Computed values

According to LDA, a two-dimensional structure of monoclinic BiSbSe3 [C2/m] (1-layer) has a calculated E_g (direct) of 0.966 eV.

According to PBE+D3(BJ), triclinic HfCl4 [P-1] has an a-axis lattice constant of 6.175 Å, a unit-cell parameter b of 6.308 Å and a c-axis length of 7.388 Å.

According to r²SCAN+rVV10, monoclinic ordered W0.5Mo0.5Te2 [Cm] (remark: doubtful) has a conduction-band effective mass of 0.54 m_e.

At the rev-vdW-DF2 level, a two-dimensional structure of orthorhombic Sb2Se3 (1-layer) shows an IP of 5.40 eV. When Sb2Se3 (orthorhombic, Pbnm setting, Pnma) is measured, the ionisation energy is 5.13 eV ((100) face, XPS valence band edge and secondary electron cut-off).

At the r2SCAN level, a (10-11)-oriented rhombohedral Cr7W6 surface [R-3m] (12.4 Å slab) (remark: doubtful) shows a calculated energy band gap of 0.00 eV.

According to r2SCAN, tetragonal ordered PbSi1.5Ge2.5 [I-4m2] has a volume of 25.0 Å3/atom.

According to r2SCAN, a two-dimensional structure of trigonal WSeTe [P-3m1] (1-layer) (remark: doubtful) has an electron affinity (EA) of 3.96 eV.

At the PBEsol level, monoclinic Cd2MgC3N6 [C2/m] shows an aggregate compressional wave velocity V_P of 5.691 km/s, a v_t (polycrystal) of 2.526 km/s and a Debye temperature Θ_D from the average sound velocity of 367.5 K.

At the LDA level, a neutral Si antisite on the vanadium site (Si_{V}) in A15 V3Si [Pm-3n] (32 atoms/cell) shows a D(E) averaged from about 0.4 eV below to about 0.4 eV above E_F of 1.084 states/eV per atom.

According to PBE, a (1 1 0)-oriented cubic PdNiSi surface [F-43m] (7.8 Å slab) has a ⟨d_NN⟩ of 2.352 Å, a film thickness measured between the outermost atomic centers of 5.917 Å and a minimum atomic pair distance r_min of 2.320 Å.

According to PBEsol, orthorhombic ordered Hf0.5Ti0.5GeSi [F222] has a D(E) averaged from about 0.4 eV below to about 0.4 eV above E_F of 0.350 states/eV per atom.

According to MACE-MPA-0 (machine-learned potential), a neutral S-on-Mo antisite in TiMoS4 [P-6m2] (24-atom cell, from the pure elements) (remark: doubtful: it includes the strain energy of another functional's geometry) has a formation energy E_f of 5.28 eV.

At the PBEsol level, a neutral As antisite on the In site (As_{In}) (site 5 of 5) in trigonal GaIn5PAs5 [P3m1] (36 atoms/cell) (remark: doubtful) shows a net spin magnetisation per cell of 0.101 μB and a largest local magnetic moment (spin contribution) of 0.011 μB.

At the PBEsol level, a neutral Ti-site vacancy (V_{Ti}) in triclinic Ti2ZrHf3N6 [P-1] (24-atom cell, μ_i = μ_i(pure element)) shows a formation energy E_f of 3.17 eV.

At the PBE level, a two-dimensional structure of ordered SnSe1.5S0.5 shows a calculated largest energy gap near the Fermi level of 0.768 eV and a calculated energy gap between occupied and unoccupied states of 0.768 eV.

According to LDA, a (1 0 0)-oriented monoclinic In2O3 surface [C2/m] (19.3 Å slab) (remark: doubtful: it includes the strain energy of another functional's geometry) has a specific surface energy of 0.84 J m⁻².

At the PET-MAD-S 1.6 (machine-learned potential) level, a (1 0 0)-oriented D022 Al3Ta surface [I4/mmm] (11.5 Å slab) shows a specific surface energy of 2.20 J m⁻².

At the PBE level, hexagonal GaAl3PN3 [P63mc] shows a density ρ of 3.556 g/cm³, a ⟨d_NN⟩ of 1.984 Å, an a-axis lattice constant of 6.714 Å, a c-axis length of 5.350 Å, a mean N–neighbor distance (4 nearest neighbors) of 1.966 Å and a mean P–neighbor distance (4 nearest neighbors) of 2.289 Å.

According to PBEsol, a neutral N-site vacancy (V_{N}) (site 3 of 6) in trigonal Al2GaN3 [P3m1] (48 atoms/cell) has an average displacement of first-nearest-neighbor atoms away from the defect site of -0.041 Å and a maximum host-atom displacement of 0.136 Å.

According to PBE, monoclinic Sn3SiGe2O12 [P2] has a density ρ of 4.091 g/cm³, a ⟨d_NN⟩ of 1.784 Å, an a-axis lattice constant of 5.979 Å, a unit-cell parameter b of 5.199 Å, a c-axis length of 9.424 Å and a cell angle beta (conventional cell) of 91.55 degrees.

At the HSE06@PBE level, a two-dimensional structure of monoclinic Zn2GeP2Cl2 [C2] (number of layers: 2) (remark: doubtful) shows an IP of 4.43 eV.

At the PBE level, SiC2N4 [Pn-3m] shows an average electronic part of the relative permittivity of 2.590, a mean long-wavelength refractive index of 1.609 and a n_e − n_o of 0.000.

At the PBE level, Ga incorporated on the Fe sublattice (Ga_{Fe}) (site 2 of 2) in monoclinic NiCoFe2B4 [Pm] (x_Ga = 12.5%) shows a D(E) averaged from about 0.4 eV below to about 0.4 eV above E_F of 0.474 states/eV per atom, a spin polarization near E_F of -7.07 %, a net spin magnetisation per cell of 1.076 μB and a largest local magnetic moment (spin contribution) of 0.588 μB.

According to PBEsol, the (110) surface of Co2GaAl [P4/mmm] (6.0 Å film) has a specific surface energy of 2.10 J m⁻².